Calculated properties

[DFT (LDA)] LaAgO2 in P6_3/mmc, hexagonal, at 20 GPa: volume per atom = 16.3 Å^3/atom
[MACE-MPA-0 (machine-learned potential)] HfRhGe in P-62m, hexagonal, +1% strain applied along the [0001] axis: volume per atom = 16.7 Å^3/atom
[SevenNet-l3i5 (machine-learned potential)] In4SbBi3 in Amm2: volume per atom = 31.1 Å^3/atom
[DFT (LDA)] rutile GeO2 in P42/mnm: volume per atom = 9.1 Å^3/atom [experimental value: volume = 9.26 Å³/atom (diffraction)]
[PET-MAD-S 1.6 (machine-learned potential)] cubic zinc telluride: volume per atom = 28.5 Å^3/atom [experimental value: volume = 28.22 Å³/atom (diffraction)]
[DFT-PBE] orthorhombic BaI2 in Pnma, +2.25% uniaxial strain along [100]: volume per atom = 44.3 Å^3/atom [experimental value: unstrained BaI2 (Pnma): volume = 42.18 Å³/atom (diffraction)]
[PET-OMAD-S (machine-learned potential)] InGa2Sb2Bi in P3m1: volume per atom = 31.6 Å^3/atom
[DFT-PBE] CoAuFeGe2 in Pmma: volume per atom = 14.9 Å^3/atom
[GFN1-xTB (tight binding)] CSi3 in P3: volume per atom = 15.9 Å^3/atom
[PET-MAD-S 1.6 (machine-learned potential)] CsCl-type TiRh: volume per atom = 14.8 Å^3/atom [experimental value: TiRh (P4/mmm): volume = 14.60 Å³/atom (diffraction)]
[PET-OMAD-S (machine-learned potential)] platinum silicide in F-43m, cubic: volume per atom = 19.3 Å^3/atom [experimental value: PtSi (Pnma): volume = 14.95 Å³/atom (diffraction)]
[DFT-PBEsol] osmium in P6_3/mmc, hexagonal, at 5 GPa: volume per atom = 13.8 Å^3/atom [experimental value: Os (P63/mmc) at ambient pressure: volume = 13.99 Å³/atom (diffraction)]
[DFT-PBE] Pb3Si in P6_3mc, hexagonal: volume per atom = 37.1 Å^3/atom
[DFT (LDA)] Cd4HgZnTe6 in Cm, at 4 GPa: volume per atom = 30.2 Å^3/atom
[PBE+D3] In4Al2P3Sb3 in P3m1, trigonal: volume per atom = 28.8 Å^3/atom
[DFT-PBE] HfZr3O8 in I-42m, -1.6% biaxial strain in the (110) plane: volume per atom = 11.2 Å^3/atom